Simulation summary

| crystal | symmetry | case | functional | remark | result | expt. |
|---|---|---|---|---|---|---|
| NiAg2Hg | C2/m | biaxially strained by -1.6% in the (100) plane | MACE-MPA-0 (machine-learned potential) | - | energy relative to the unstrained cell 0.977 meV/atom; mean in-plane stress, positive in tension -1.094 GPa | - |
| ThMn2 | P63/mmc | spin-restricted | AM05 | doubtful: it includes the strain energy of another functional's geometry | energy relative to the ferromagnetic start 90.25 meV per Mn atom | - |
| Cd3ZnS3Se | R3m | - | Stillinger-Weber (force field) | - | volume 24.3 Å³/atom | - |
| NiCu | I41/amd | +2.25% biaxial strain in the (001) plane, other dimensions held | PBE | doubtful | energy relative to the unstrained cell 9.673 meV/atom; mean in-plane stress, positive in tension 7.345 GPa | - |
| hexagonal boron nitride | - | pressurized to 6 GPa | GW (G0W0 from LDA) | - | theoretical band gap 4.17 eV | BN (hexagonal, P63/mmc) at ambient pressure: band gap = 5.97 eV (bulk) |
| Y2Se2HI | Pmm2 | - | GW (G0W0 from LDA) | doubtful: the step to a band edge, which was taken from another method's bands, may not hold here | theoretical smallest direct gap 1.059 eV | - |
| InScN2 | P3m1 | - | PET-OMat-S (machine-learned potential) | without LO-TO splitting | highest zone-center phonon frequency 556 cm-1 | - |
| MnPSe3 | - | sheet | PBE | not the ground state | mean in-plane Young's modulus of the sheet 47.79 N/m; largest spin moment on one atom 4.286 μB | - |
| Ti2CuAl | P4/mmm | - | PET-OMat-S (machine-learned potential) | - | bulk modulus 116 GPa | - |
| Al6N5P | Cm | in the Ga6N5P lattice | PBEsol | - | mean distance to the nearest neighbour 1.965 Å; mean distance from the Al site to its first shell of neighbours 1.990 Å | - |
| LuLaTe6 | Amm2 | uniaxial strain ε = +2.4% along [100] | LDA | - | theoretical band gap 0.00 eV | - |
| Ag2Se | P212121 | - | PET-MAD-S 1.6 (machine-learned potential) | - | volume 20.1 Å³/atom | volume = 19.86 Å³/atom (290 K, diffraction) |